DFT results

LiPd3 (space group Pm-3m); PBEsol; theoretical density: 9.717 g/cm3; average nearest-neighbor distance ⟨d_NN⟩: 2.701 Å; lattice constant a: 3.820 Å; average distance from the Pd site to its 12 nearest neighbors: 2.701 Å
hafnium carbide (HfC) (space group Fm-3m, no. 225), constrained to the TaC lattice; PBE; bulk modulus B: 366 GPa; vs measured: unstrained HfC (Fm-3m): bulk modulus 241 GPa (298 K)
Li2H2SeO5 (space group P2_1, no. 4), under uniaxial strain of -2.4% in the [001] direction; HSE06@PBE; calculated energy gap: 6.25 eV
BaSrZr2O6 (space group Fm-3m); SevenNet-0+D3(BJ) (machine-learned potential); modulus of rigidity (Hill average): 90.40 GPa; Young's modulus (Voigt–Reuss–Hill average): 228.4 GPa; elastic stiffness c11: 314.3 GPa; elastic stiffness c12: 83.91 GPa; elastic stiffness c44: 76.82 GPa; Voigt-Reuss-Hill Poisson ratio ν_VRH: 0.263
CoNi (space group Fd-3m, no. 227); r2SCAN+rVV10; calculated energy gap: 0.00 eV
TiCu2Al (space group P4mm, no. 99); PET-OMat-S (machine-learned potential); lowest zone-center optical phonon frequency (negative if imaginary): 170.2 1/cm
CaTiCl5 (space group C2/c, no. 15); LDA; magnetization M: 0.14 μ_B/atom
YInSnMoS8 (space group I-4m2, no. 119), P = 1.5 GPa; vdW-DF2; volume: 27.5 A^3/atom
bcc iron; PBE; Debye temperature Θ_D from the average sound velocity: 475.8 K; vs measured: Debye temperature 453 K (calorimetric, heat capacity Debye fit)
Ta2O5 (space group Pmmn); PBE; theoretical density: 7.414 g/cm3; average nearest-neighbor distance ⟨d_NN⟩: 1.912 Å; lattice constant a: 3.864 Å; b lattice parameter: 13.11 Å; cell length c: 3.909 Å; vs measured: Ta2O5 (β, orthorhombic): density 8.18 g/cm³
ordered CdS0.5Se0.5 (space group P-4m2, no. 115), under biaxial strain of +3% in the (110) plane; LDA; strain energy per atom: 6.641 meV/atom; mean in-plane normal stress in the tension-positive convention: 1.343 GPa
rock salt magnesium oxide, under biaxial strain of +1% in the (001) plane; r2SCAN; CBM effective mass: 0.36 mₑ
HfTiNO (space group R3m); PBEsol; volume: 10.5 A^3/atom
LiPdGa2 (space group Fm-3m), +2.4% biaxial strain in the (001) plane; PBEsol; volume: 14.3 A^3/atom; vs measured: unstrained LiPdGa2 (Fm-3m): volume 13.87 Å³/atom (diffraction)
alpha-titanium (space group P6_3/mmc, no. 194); PBE; lowest zone-center optical phonon frequency (negative if imaginary): 130.9 1/cm
LuHg (space group Pm-3m, no. 221), constrained to the LuAu lattice; PBE; Debye temperature Θ_D from the average sound velocity: 192.7 K
α-quartz silica (space group P3_221, no. 154), under biaxial strain of -1.5% in the (11-20) plane; PBEsol; calculated energy gap: 5.85 eV; vs measured: unstrained SiO2 (quartz, P3121): band gap 9.0 eV (approximate)
BiS2 (space group C2/m), -1.6% uniaxial strain along [100]; MACE-MPA-0+D3(BJ) (machine-learned potential); volume: 23.1 A^3/atom
theta-TaN (space group P-6m2), +2.4% uniaxial strain along [1-100]; PBEsol; average transverse strain: -0.475 %
tetragonal CsO2 (space group I4/mmm); PBEsol; density of states N(E) averaged over approximately E_F ± 0.2 eV: 2.082 states/eV per atom; mean Fermi velocity ⟨v_F⟩: 0.995 10⁵ m/s
LiPdAl2 (space group Fm-3m); LDA; lowest zone-center optical phonon frequency (negative if imaginary): 202.1 1/cm
ordered AuBr0.5Cl0.5 (space group I4_1md, no. 109); r2SCAN+D3(BJ)-ATM; volume: 26.5 A^3/atom
AlGaS3 (space group R32, no. 155); LDA; Debye temperature Θ_D from the average sound velocity: 454.1 K
FeGeSi (space group Ima2, no. 46), shear strain of +5.4% between the [001] and [100] directions; PBEsol; density of states N(E) averaged over approximately E_F ± 0.2 eV: 0.413 states/eV per atom; spin polarisation near the Fermi level: -23.88 %; maximum local spin moment: 1.269 μ_B
orthorhombic tin selenide (space group Pnma, no. 62), ε = +1.5% along [100], all other strain components zero; HSE06 (remark: doubtful: the k-points may have missed a band edge, or a crossing of bands); calculated energy gap: 0.97 eV; vs measured: unstrained SnSe (orthorhombic, Pnma): band gap 0.9 eV
In4Al2B2Sb3As5 (space group P1, no. 1); r2SCAN; total energy with respect to the Amm2-ordered phase: 23.27 meV/atom
ordered Mg0.25Zn0.75O (space group P3m1, no. 156), under uniaxial strain of +1.5% in the [0001] direction; PET-OMAD-S (machine-learned potential); volume: 11.9 A^3/atom
ordered Sn0.5Ge0.5 (space group P3m1, no. 156), under biaxial strain of +1% in the (0001) plane; LDA; calculated energy gap: 0.00 eV
MnAu (space group Pm-3m), +1% uniaxial strain along [001]; PBE; volume: 16.4 A^3/atom
In6Se5S, sheet, -2% uniaxial strain along a shortest lattice vector; PBE+D3(BJ) (remark: doubtful); hole effective mass m_h* harmonically averaged over directions: 4.359 mₑ
beta-NaS (space group P63/mmc); HSE06; calculated energy gap: 2.37 eV
TiMo (space group Cmmm, no. 65), under uniaxial strain of -1.6% in the [010] direction; EAM (force field) (remark: doubtful: it relaxed to a cell whose proportions differ from the given one's by over 8%); lowest zone-center optical phonon frequency (negative if imaginary): 124.0 1/cm